Computed values

PBEsol run on Sn₃Si₂C₃ (space group Pm), lattice parameters set to Ge₃Si₂C₃ values finished: average nearest-neighbour interatomic distance = 1.820 Å, avg. 1NN shell distance (Sn site) = 2.081 Å
Stillinger-Weber (force field) run on Cd4SeTe3 (space group P3m1) finished: volume per atom = 32.3 Å³ per atom
WC run on ordered CuS₀.₅Se₀.₅ (space group P6̄m2), under 6 GPa finished: volume per atom = 17.3 Å³ per atom
PBE+D3 run on CdZnGa4O8 (space group C2/m), -1% biaxial strain in the (001) plane finished: calculated Eg = 0.77 eV
PBEsol run on Ba₃SrCo₄O₁₂ (space group Pm), AFM, alternating (001) planes finished: DOS within ~0.4 eV of EF = 0.444 states/eV per atom, maximum spin magnetic moment on a single atom = 0.755 Bohr magnetons, E − E(FM start) = -2.19 meV per Co atom
rigid-ion Morse (force field) run on GeSi3O8 (space group Cmmm), +1.5% biaxial strain in the (010) plane finished: softest optical mode frequency at q = 0 (negative if unstable) = 168.8 cm⁻¹
PET-OMat-S (machine-learned potential) run on RuIr₂TaO₈ (space group Cmm2) finished: K0 = 243 GPa
r2SCAN run on Mg2CdZnS4 (space group Pm) finished: electron effective mass = 0.25 m_e
PBEsol run on Sc₄MgZnS₈ (space group F4̄3m) finished: volume per atom = 20.6 Å³ per atom
PBE run on YSc₂In₃N₆ (space group C2/m), +1.5% isotropic strain within the (010) plane finished: electron effective mass = 0.21 m_e
HSE06 run on NiO (space group Fm-3m) (remark: doubtful) finished: calculated Eg = 0.00 eV; vs expt.: band gap = 3.6 eV (direct)
PBE run on Be₃HgO₄ (space group I4̄2m) finished: calculated Eg^dir = 1.783 eV
PBE run on K₂H₂OS (space group Pm) finished: electron effective mass = 0.46 m_e
PBE run on LiF (space group Fm-3m), +1% biaxial strain in the (001) plane, other dimensions held (remark: without LO-TO splitting) finished: maximum zone-center phonon frequency (no LO-TO splitting) = 274 cm⁻¹; vs expt.: unstrained LiF (Fm-3m): highest zone-centre phonon = 305.2 cm⁻¹
r2SCAN+D3(BJ) run on CaB₆ (space group Pm3̄m), -2.25% uniaxial deformation along [001] finished: volume per atom = 9.8 Å³ per atom; vs expt.: unstrained CaB6 (Pm-3m): volume = 10.21 Å³/atom (diffraction)
LDA run on AlTaO₄ (space group P4̄m2) (remark: doubtful) finished: hole effective mass (harmonic mean over directions) = 1.002 m_e
PET-MAD-S 1.6 (machine-learned potential) run on In₃Ga₃As₅Sb (space group Cm), +2.25% uniaxial deformation along [010] finished: volume per atom = 26.8 Å³ per atom
PBEsol run on ordered Sn₀.₅Ge₂.₅N₄ (space group R3̄m), under 4 GPa finished: calculated Eg = 1.76 eV
PBEsol run on Fe₃Co₃Pd₂Ni₄ (space group Cm), under uniaxial strain of +3.6% in the [100] direction, other dimensions fixed finished: DOS within ~0.4 eV of EF = 1.142 states/eV per atom, degree of spin polarisation around EF = -62.86 %, maximum spin magnetic moment on a single atom = 2.648 Bohr magnetons, E(ε) − E(0) = 14.20 meV atom⁻¹, σ (uniaxial, tension positive) = 10.71 GPa
rVV10 run on ordered HfS₁.₅Se₀.₅ (space group P3m1) finished: volume per atom = 23.5 Å³ per atom
r2SCAN run on HfSiC2 (space group P3m1) finished: K0 = 174 GPa
PET-OMat-S (machine-learned potential) run on wurtzite GaN (space group P63mc), +1.5% uniaxial strain along [11-20], other dimensions held finished: E(ε) − E(0) = 2.839 meV atom⁻¹, σ (uniaxial, tension positive) = 5.003 GPa
PBE run on HfZrVN₃ (space group Imm2) finished: calculated Eg = 0.00 eV
PBE0@PBE run on Mg₆S₃Se₂Te (space group Cm) finished: calculated Eg = 3.59 eV